Computed values

[PBEsol] HfCo7 in P-6m2: polycrystalline transverse sound velocity = 2.593 km/s, Debye temperature derived from elastic moduli = 385.2 K
[DD-r2SCANH] Ag3CuS2 in I4_1/a, #88, +0.8% (001) biaxial strain: theoretical bandgap energy = 1.96 eV [observed: unstrained Ag3CuS2 (room-temperature tetragonal, I41/amd): band gap = 1.05 eV (powder, 300 K, diffuse reflectance)]
[r2SCAN+rVV10] Mo4Te7Se in Cm: theoretical smallest valence-to-conduction band gap at the same k-point = 0.985 eV
[r2SCAN-L] Nb2PtPd3 in Pmm2, #25, +1.5% (100) biaxial strain: average DOS within approximately ±0.2 eV of the Fermi level = 0.625 states/eV per atom
[PBEsol] Ba4Ta2O9 in P6_3/m, #176, uniaxially strained by +2.4% along [1-100]: V/N = 17.5 Å³ per atom [observed: unstrained Ba4Ta2O9 (P63/m): volume = 17.83 Å³/atom (diffraction)]
[HSE06+D3] CF5NS2 in P-1, #2, 4.5 GPa: theoretical bandgap energy = 4.48 eV
[PBEsol] L12 Cu3Ag in Pm-3m, #221: V/N = 12.7 Å³ per atom
[MACE-MPA-0 (machine-learned potential)] HfZrNi8As4 in Cmmm (remark: without LO-TO splitting): ω_max(Γ) = 279 cm^-1
[r2SCAN] wolframite InTaO4 in P2/c, -2% biaxial strain in the (010) plane: median photon energy of the optical transitions = 8.558 eV, strain energy E_s = 9.792 meV atom⁻¹, mean in-plane stress (negative in compression) = -6.223 GPa
[MACE-MPA-0 (machine-learned potential)] fluorite-type lanthanum dihydride: V/N = 14.8 Å³ per atom [observed: volume = 15.09 Å³/atom (diffraction)]
[r2SCAN] NaCl (common salt), +1.5% (110) biaxial strain: V/N = 22.0 Å³ per atom [observed: unstrained NaCl (Fm-3m): volume = 22.42 Å³/atom (295 K, diffraction)]
[r2SCAN] Ga4S4SeTe in C2/m: average DOS within approximately ±0.2 eV of the Fermi level = 0.402 states/eV per atom
[r2SCAN+D3(BJ)] ZrTe5 (zirconium pentatelluride) in Cmcm, #63: calculated density = 5.976 g cm⁻³, mean nearest-neighbor separation = 2.885 Å, a-axis lattice constant = 4.013 Å, unit cell dimension b = 14.75 Å, c-axis lattice parameter = 13.69 Å, mean first-shell distance at the Te site = 3.030 Å [observed: density = 6.102 g/cm³ (X-ray lattice constants), a = 3.96, b = 14.5, c = 13.78 Å (powder X-ray diffraction, on the paper's own axes)]
[HSE06] CdCu7S5Se3 in P3m1, #156 (remark: doubtful: it includes the strain energy of another functional's geometry): E_form = -0.12 eV/atom
[r2SCAN] KAg2PCl6 in R3, #146: V/N = 27.7 Å³ per atom
[SCAN] BeSnPSb in Cc (remark: doubtful: the gap is so narrow that the bands may be inverted): average electron effective mass = 0.30 mₑ
[PBEsol] NbFeIrNi in Pmmm, #47, -3% (001) biaxial strain: d_max from Ni to its first coordination shell = 2.652 Å, ε_⊥ (normal to the (001) plane) = 2.865 %
[PBEsol] Co3Ni in P6_3/mmc, #194, 8 GPa: average DOS within approximately ±0.2 eV of the Fermi level = 0.661 states/eV per atom, spin polarization near the Fermi level = -51.98 %, maximum atom-resolved spin moment = 1.593 μ_B, H − H(P-6m2) = -20.36 meV atom⁻¹
[rVV10] C12H10Cl2CdN2O4 in P-1, #2 (remark: doubtful): harmonic mean of the directional hole effective masses = 1.989 mₑ
[MACE-MPA-0+D3(BJ) (machine-learned potential)] CsRbLi2SnO4 in P-1, #2 (remark: without LO-TO splitting): ω_max(Γ) = 649 cm^-1
[r2SCAN+D3(BJ)] W2V2S5Te3 in Pm, -0.75% biaxial strain in the (100) plane: V/N = 20.5 Å³ per atom
[WC] CaCu4In in F-43m, +3% biaxial strain in the (110) plane, other dimensions held: average DOS within approximately ±0.2 eV of the Fermi level = 0.467 states/eV per atom
[PBEsol] Sc5RhCu4 in P4/mmm, #123: V/N = 16.5 Å³ per atom
[PET-MAD-S 1.6 (machine-learned potential)] PaRu2In in Fm-3m, #225, biaxially strained by +1.6% in the (001) plane, cell otherwise fixed (remark: without LO-TO splitting): ω_max(Γ) = 157 cm^-1
[GFN1-xTB (tight binding)] TiNbV2N4 in P4/mmm, #123, -1% (110) biaxial strain: strain energy E_s = 0.564 meV atom⁻¹, mean in-plane stress (negative in compression) = -2.005 GPa
[vdW-DF-C09] Hg2CuTi-type Ti2FeGa, uniaxially strained by +2.4% along [111]: average DOS within approximately ±0.2 eV of the Fermi level = 1.648 states/eV per atom, average Fermi velocity = 1.461 10⁵ m/s
[PBEsol] FeCo2PtN in P4/mmm, #123, biaxially strained by +2% in the (001) plane, cell otherwise fixed: average DOS within approximately ±0.2 eV of the Fermi level = 0.891 states/eV per atom, spin polarization near the Fermi level = -66.23 %, maximum atom-resolved spin moment = 2.604 μ_B, orbital magnetic moment μ_L of the most magnetic species = 0.036 μ_B, strain energy E_s = 15.85 meV atom⁻¹, mean in-plane stress (negative in compression) = 11.18 GPa
[HSE06] zinc blende manganese monotelluride, -0.75% (111) biaxial strain: magnetic moment per atom = 2.50 Bohr magnetons per atom
[HSE06] YIn2BiTe4 in P2/m, #10 (remark: doubtful: so small a gap may close between the k-points): theoretical bandgap energy = 0.06 eV
[PBEsol] TlNa2AgO2 in I4/mmm, #139: E_form = -0.82 eV/atom
[vdW-DF-C09] 2H-copper(I) aluminate in P6_3/mmc, #194 (remark: doubtful): harmonic mean of the directional hole effective masses = 8.997 mₑ [observed: CuAlO2 (delafossite 3R, R-3m): hole mass = 0.6 m_e (single crystal, in the basal plane, 300 K, ARPES)]
[SevenNet-l3i5 (machine-learned potential)] Gd3Pt2AuIn3 in P-62m, #189: C44 = 29.96 GPa, VRH Poisson's ratio = 0.381, longitudinal wave velocity of the polycrystalline aggregate = 3.225 km/s, polycrystalline transverse sound velocity = 1.414 km/s, Debye temperature derived from elastic moduli = 167.5 K